Computed values

When unstrained SiO2 (P6222) is measured, the volume is 13.23 Å³/atom (diffraction). PBE+D3(BJ) gives high quartz (silicon dioxide) (-1.5% biaxial strain in the (11-20) plane) a mean atomic volume of 13.7 A^3/atom.
DFT-r2SCAN gives Pb7S6Se [C2/m] (+1% uniaxial strain along [001]) a mean atomic volume of 27.1 A^3/atom.
DFT (LDA) predicts that Mg2AsBr [No. 160] has a G_VRH of 9.29 GPa, a Young's modulus (Voigt–Reuss–Hill average) of 25.27 GPa, a c11 of 61.67 GPa, a c12 of 38.47 GPa, a c13 of 15.79 GPa and a c33 of 33.51 GPa.
PET-OMat-S (machine-learned potential) gives ordered Cd0.625Zn0.375S0.125Se0.875 [No. 160] (remark: without LO-TO splitting) a maximum zone-center phonon frequency (no LO-TO splitting) of 269 1/cm.
In the lab, CdSe (P63mc) shows a volume of 28.05 Å³/atom (diffraction). PET-MAD-S 1.6 (machine-learned potential) predicts that CdSe [Fm-3m] has a mean atomic volume of 22.9 A^3/atom.
DFT-PBE gives TiMo7 [No. 10] (+5.4% shear strain between [100] and [010]) a DOS near EF (about ±0.2 eV) of 0.568 states/eV per atom, an energy relative to the unstrained structure of 17.63 meV per atom and a shear stress τ of 6.433 GPa.
DFT-PBE gives MgZn2O3 [No. 156] a length of lattice vector a of 3.270 Å, a length of lattice vector c of 7.970 Å, a density ρ of 4.569 g/cc, a ⟨dNN⟩ of 1.995 Å, a shortest bond length from O to its first coordination sphere of 1.987 Å and a distance from oxygen to the furthest atom in its first coordination sphere of 2.008 Å.
DFT-r2SCAN gives Cu4Ag2GaSn [Amm2] (+1% biaxial strain in the (010) plane) a mean atomic volume of 14.8 A^3/atom.
GFN1-xTB (tight binding) predicts that Ga5BAs6 [No. 156] (-1.5% biaxial strain in the (10-10) plane) has an energy relative to the unstrained structure of 3.705 meV per atom and an average in-plane normal stress (+ tensile, − compressive) of -1.844 GPa.
DFT-r2SCAN predicts that Pd2NiSi6 [No. 139] has a heat of formation of -0.21 eV atom⁻¹.
revPBE gives Ag4OS [No. 215] a CBM effective mass of 0.40 m0.
rev-vdW-DF2 gives HfZrO4 [P-4m2] a mean atomic volume of 11.2 A^3/atom.
When InSb (F-43m) is measured, the volume is 33.98 Å³/atom (diffraction). PET-OMat-S (machine-learned potential) predicts that InSb (indium(III) antimonide) has a mean atomic volume of 36.5 A^3/atom.
RPBE gives MnFe2CoNi8 [No. 25] a DOS near EF (about ±0.4 eV) of 0.790 states/eV per atom, a DOS spin polarization near EF of -41.59 % and a largest local spin magnetic moment μ_spin of 3.381 μ_B.
As measured, Al2O3 (C2/m) has a band gap of 7.4 eV (θ). DFT-PBEsol gives theta-aluminum oxide a computed bandgap energy of 4.54 eV.
As measured, unstrained In2O3 (corundum (α), R-3c) has an optical gap of 3.7 eV. HSE06@PBE predicts that corundum-type indium(III) oxide (-1% biaxial strain in the (11-20) plane) has a computed bandgap energy of 2.70 eV.
WC predicts that SrAg2ZrSn2 [No. 160] (-1.6% biaxial strain in the (0001) plane) has a computed bandgap energy of 0.00 eV.
PBEsol+U predicts that MgZn5S6 [No. 156] has a computed direct band gap of 2.768 eV.
DFT-PBEsol gives ordered SnS0.2Se0.4Te0.4 [No. 8] a heat of formation of -0.38 eV atom⁻¹.
MACE-MPA-0 (machine-learned potential) gives K3PtO2 [No. 136] a G_VRH of 7.06 GPa, a Young's modulus (Voigt–Reuss–Hill average) of 19.57 GPa, a c11 of 55.99 GPa, a c12 of 36.72 GPa, a c13 of 14.69 GPa and a c33 of 34.30 GPa.
PET-OMat-S (machine-learned potential) gives MgNiCr4O8 [No. 216] a frequency of the lowest Γ-point optical mode (negative values denote imaginary frequencies) of 191.8 1/cm.
DFT-PBEsol gives ordered In0.25Al0.75P0.5As0.5 [No. 160] (at 4 GPa) a length of lattice vector a of 3.950 Å, a length of lattice vector c of 77.35 Å, a density ρ of 3.884 g/cc, a ⟨dNN⟩ of 2.379 Å, a shortest bond length from In to its first coordination sphere of 2.464 Å and a distance from indium to the furthest atom in its first coordination sphere of 2.579 Å.
SCAN gives ordered GeS0.25Se0.5Te0.25 [No. 6] a computed bandgap energy of 0.57 eV.
As measured, Ga0.5In0.5As (alloy, F-43m) at ambient pressure has a band gap of 0.75 eV. r2SCAN0 gives CuAu-type Ga0.5In0.5As (at 1.5 GPa) a computed direct band gap of 1.705 eV.